First-principles data

r2SCAN+rVV10 predicts that orthorhombic BiSn2Ca (Cmcm, #63) has a volume of 28.7 Å³ per atom.

r²SCAN gives Tb5Mg24 (I-43m) a volume of 24.6 Å³ per atom.

r²SCAN predicts that tetragonal Pd2Ni13Ta5 (I4/m, #87) has a volume of 12.5 Å³ per atom.

r2SCAN+D4 predicts that GeS (R-3m) has a volume of 21.4 Å³ per atom. Experimentally, GeS (Pnma) has a volume of 20.54 Å³/atom (diffraction).

HSE predicts that monoclinic AlCsTe2 (C2/c, #15) has a volume of 42.9 Å³ per atom.

GGA-PBEsol predicts that monoclinic MgLuCaLiS4 (P2/m, #10) has a volume of 19.4 Å³ per atom.

r²SCAN gives monoclinic IrSiAsP (P2_1, #4) a volume of 16.9 Å³ per atom.

GGA-PBEsol predicts that Pd2Al5 (I4/mmm) has a volume of 15.2 Å³ per atom.

r²SCAN gives Ti6V4Fe3Ir3Bi2 (I-4m2) a volume of 16.1 Å³ per atom.

r²SCAN gives Y2Th2UO10 (R-3m) a volume of 13.6 Å³ per atom.

HSE06+D3 gives rhombohedral InSBr (indium sulfide bromide) (R3m, #160) a volume of 25.2 Å³ per atom.

r2SCAN+U gives Ba4AgMo5O20 (P-1) a volume of 16.1 Å³ per atom.

GGA-PBEsol gives rhombohedral PbNb2O6 (lead metaniobate) (R3m, #160) a volume of 14.0 Å³ per atom.

r²SCAN gives Zr9Pb2Sn2C6 (C2/m) a volume of 17.2 Å³ per atom.

r²SCAN predicts that orthorhombic CrPdO4 (Cmmm, #65) has a volume of 10.0 Å³ per atom.

r²SCAN predicts that rhombohedral WScC2 (R-3m, #166) has a volume of 11.1 Å³ per atom.

r²SCAN gives hexagonal MoFe2N3 (P6_3/mmc, #194) a volume of 9.6 Å³ per atom.

r²SCAN gives tetragonal AlInRhZr7 (P4mm, #99) a volume of 21.3 Å³ per atom.

HSE predicts that trigonal MoV4TiO9 (P3, #143) has a volume of 10.3 Å³ per atom.

r²SCAN predicts that triclinic Ta2Cs3As4O12Cl (P-1, #2) has a volume of 20.0 Å³ per atom.

r2SCAN+U predicts that tetragonal Cu2SrO4 (P4/mnc, #128) has a volume of 14.0 Å³ per atom.

r2SCAN+U gives orthorhombic Ti2HfO6 (Pbcn, #60) a volume of 10.5 Å³ per atom.

r2SCAN+rVV10 predicts that monoclinic AuAgTe4 (P2/c, #13) has a volume of 28.4 Å³ per atom. In experiments on AuAgTe4 (P2/c), the volume is 27.76 Å³/atom (diffraction).

r²SCAN gives trigonal Ta2SnIn2Rb4O12 (P-3m1, #164) a volume of 14.1 Å³ per atom.